Computed values

Bi2SnAl8KSb7 in R3m
functional: r²SCAN
magnetic moment: 0.00 μ_B/atom

ZnBe4Se5 in R3m
functional: r²SCAN
magnetic moment: 0.00 μ_B/atom

HfPt3Cu2Be12 in Imm2
functional: GGA-PBEsol
magnetic moment: 0.00 μ_B/atom

Cd2Te3I4 in P-3m1
functional: r2SCAN+D4
magnetic moment: 0.00 μ_B/atom

manganese platinum silicide (MnPtSi) in F-43m
functional: r²SCAN
magnetic moment: 1.16 μ_B/atom
measured: MnPtSi (Pnma): saturation moment per atom 0.9667 μB (powder, in a saturating field, 1.8 K, SQUID magnetometry)

FeBe2 intermetallic in Fd-3m
functional: r²SCAN
magnetic moment: 0.71 μ_B/atom
measured: FeBe2 (P63/mmc): saturation moment per atom 0.65 μB (magnetization)

zircon-type yttrium arsenate in I41/amd
functional: r²SCAN
magnetic moment: 0.00 μ_B/atom

yttrium carbide (Y5C3) in R-3m
functional: r²SCAN
remark: the magnetic order is undecided
magnetic moment: 0.16 μ_B/atom

yttrium cobalt oxide (YCo3O6) in P21/c
functional: r²SCAN
magnetic moment: 0.00 μ_B/atom

Sr4HfSb4 in P-43n
functional: r2SCAN+rVV10
magnetic moment: 0.00 μ_B/atom

VZrPbLiO6 in R3
functional: r²SCAN
magnetic moment: 0.00 μ_B/atom

platinum tin sulfide (PtSnS4) in P2/m
functional: HSE06+D3
magnetic moment: 0.00 μ_B/atom

layered perovskite calcium pyroniobate in P21
functional: HSE
magnetic moment: 0.00 μ_B/atom

scandium titanium oxide (Sc2Ti3O9) in Cmcm
functional: r²SCAN
magnetic moment: 0.00 μ_B/atom

titanium manganese iron silicide (Ti7MnFe16Si8) in Fm-3m
functional: r²SCAN
magnetic moment: 0.09 μ_B/atom

SnHf4Ge3Te4 in P-42m
functional: r²SCAN
magnetic moment: 0.00 μ_B/atom

indium oxide (In16O17) in Cm
functional: r2SCANh
magnetic moment: 0.00 μ_B/atom

Ga4OSe4 in Amm2
functional: r²SCAN
magnetic moment: 0.00 μ_B/atom

sodium thallium chloride (NaTl2Cl3) in Cmmm
functional: r²SCAN
magnetic moment: 0.00 μ_B/atom

Be2MoO4 in Pnma
functional: r²SCAN
magnetic moment: 0.00 μ_B/atom

Co5V3TiScLi3Ge5 in Cm
functional: optB86b-vdW
magnetic moment: 0.00 μ_B/atom

barium magnesium silicide (BaMgSi) in P4/nmm
functional: rev-vdW-DF2
magnetic moment: 0.00 μ_B/atom

zinc gallium nitride (ZnGa2N2) in R-3m
functional: r²SCAN
magnetic moment: 0.00 μ_B/atom

Ti4SiP3 in P-6m2
functional: GGA-PBEsol
magnetic moment: 0.00 μ_B/atom

cesium palladium platinum selenide (Cs2Pd3PtSe6) in R-3m
functional: r2SCAN+rVV10
magnetic moment: 0.00 μ_B/atom

Mg2Bi2CaSi3O12 in I41/acd
functional: HSE
magnetic moment: 0.00 μ_B/atom

yttrium bismuth thorium oxide (Y2BiThO4) in P4/mmm
functional: r²SCAN
magnetic moment: 0.00 μ_B/atom

InTa2O4F3 in P4mm
functional: r²SCAN
magnetic moment: 0.00 μ_B/atom

Cu2ZnGeTe4 in I-42m
functional: r²SCAN
magnetic moment: 0.00 μ_B/atom

potassium magnesium sulfide (K2MgS2) in Ibam
functional: HSE
magnetic moment: 0.00 μ_B/atom

BaHgBi intermetallic in P3m1
functional: r²SCAN
magnetic moment: 0.00 μ_B/atom

ScMgCuAu intermetallic in F-43m
functional: GGA-PBEsol
magnetic moment: 0.00 μ_B/atom